Crystal & Space group & System & Functional & Remark & Work function [eV] & experiment \\
\hline
B31 nickel monosilicide & - & (001) surface, film thickness 5.6 Å & r2SCAN meta-GGA & - & 4.35 & NiSi (Pnma): work function = 4.82 eV \\
orthorhombic TaWN$_{2}$ & Pmc2$_{1}$, orthorhombic & (010) surface, film thickness 11.7 Å & DFT (PBE) & - & 4.34 & - \\
cubic InGa & Pm$\bar{3}$m, cubic & (110) surface, film thickness 15.0 Å & DFT (PBEsol) & - & 4.10 & - \\
orthorhombic WMoSi$_{4}$ & Cmme, orthorhombic & (110) surface, film thickness 3.9 Å & DFT-LDA & - & 5.20 & - \\
zinc blende indium monobismuthide & - & (110) surface, film thickness 19.4 Å & PW91 & - & 3.97 & - \\
W2GeSi3 & Amm2 & (010) surface, 6.9 Å film & r2SCAN meta-GGA & - & 4.33 & - \\
orthorhombic NbPt$_{2}$Al$_{3}$ & Pmc2$_{1}$, orthorhombic & (110) surface, film thickness 7.4 Å & r2SCAN meta-GGA & - & 4.59 & - \\
gamma titanium monoaluminide & - & (110) surface, film thickness 4.0 Å & DFT (PBEsol) & - & 3.97 & - \\
PdNiSi$_{2}$ & - & (010)-cut slab, thickness: approx. 12 Å, indexing: ordered cell, substitution: Ir for outermost Pd & DFT (PBEsol) & - & 4.80 & - \\
monoclinic NiP$_{2}$SnSe$_{6}$ & C2, monoclinic & 2D sheet, thickness of 2 layers & DFT (PBEsol) & - & 4.88 & - \\
LuReNiAl & F-43m & (110) surface, 4.4 Å film & PBE+rVV10L & - & 3.16 & - \\
AgCu2Sn & Pmn21 & (100) surface, 8.9 Å film & DFT (PBEsol) & - & 4.60 & - \\
orthorhombic Ta$_{2}$NbGe$_{6}$ & C222, orthorhombic & (001) surface, film thickness 20.4 Å & r2SCAN meta-GGA & - & 4.45 & - \\
MoFe2B4 & Immm & (001) surface, 6.3 Å film & DFT (PBE) & - & 4.46 & - \\
monoclinic Si$_{2}$CGe & Cm, monoclinic & (010) surface, film thickness 5.1 Å & PBEsol+D3(BJ) & - & 5.05 & - \\
orthorhombic Fe$_{2}$CoNi & Pmmm, orthorhombic & (110) surface, film thickness 6.1 Å & DFT (PBEsol) & - & 5.02 & - \\
monoclinic WMoC & P2$_{1}$/c, monoclinic & (001) surface, film thickness 12.1 Å & DFT (PBEsol) & - & 4.29 & - \\
cubic palladium diselenide & Pa$\bar{3}$, cubic & (001) surface, film thickness 6.3 Å & DFT (PBE) & - & 5.12 & PdSe2 (puckered pentagonal layered, Pbca): work function = 4.88 eV (film, 20 layers, Kelvin probe force microscopy) \\
rhombohedral TaCu & R$\bar{3}$m, rhombohedral & (10$\bar{1}$0) surface, film thickness 4.8 Å & DFT (PBE) & - & 4.26 & - \\
BiSbSTe$_{2}$ & - & point defect $\mathrm{Sn_{Bi}}$ in a sheet, sublattice concentration 1/4 & DFT (PBEsol) & - & 4.92 & - \\
tetragonal gold & I4/mmm, tetragonal & (001) surface, film thickness 8.6 Å & DFT (PBEsol) & - & 4.97 & Au (fcc, Fm-3m): work function = 5.47 eV (single crystal, (001) face) \\
rhombohedral TaAsBr & R3m, rhombohedral & 2D sheet, thickness of 2 layers & DFT (PBEsol) & doubtful & 3.80 & - \\
orthorhombic AuIn$_{2}$Sn$_{2}$ & Fmm2, orthorhombic & (010) surface, film thickness 9.7 Å & DFT (PBEsol) & - & 4.16 & - \\
galena (PbS) & Fm-3m & (110) surface, 10.4 Å film & DFT (PBEsol) & doubtful & 4.32 & PbS (Fm-3m): work function = 4.8 eV \\
B2 BeNi & - & (110) surface, film thickness 5.5 Å & DFT (PBEsol) & - & 5.15 & - \\
NbMoSe4 & - & Ga substituting for Nb in a sheet, 16.7% Ga & SCAN & - & 5.63 & - \\
monoclinic GaAl$_{3}$ & P2$_{1}$/m, monoclinic & (100) surface, film thickness 19.9 Å & DFT (PBE) & - & 4.22 & - \\
rhombohedral MoPBr & R3m, rhombohedral & 2D sheet, thickness of 4 layers & DFT (PBE) & doubtful & 3.47 & - \\
1T-nickel ditelluride & P$\bar{3}$m1, trigonal & (11$\bar{2}$0) surface, film thickness 5.8 Å & DFT (PBE) & - & 4.72 & NiTe2 (P-3m1): work function = 4.5 eV (single crystal, (0001) face, 300 K, low-energy cutoff in two-photon photoemission) \\
TiAl$_{2}$ & - & (010)-cut slab, ≈12 Å thick, Al → Ru substitution at the outermost Al sites & DFT (PBE) & - & 4.42 & - \\
ZrPtSi & F-43m & (110) surface, 4.3 Å film & rev-vdW-DF2 & - & 3.85 & - \\
rhombohedral As$_{3}$P & R$\bar{3}$m, rhombohedral & (10$\bar{1}$1) surface, film thickness 21.7 Å & HSEsol & - & 4.33 & - \\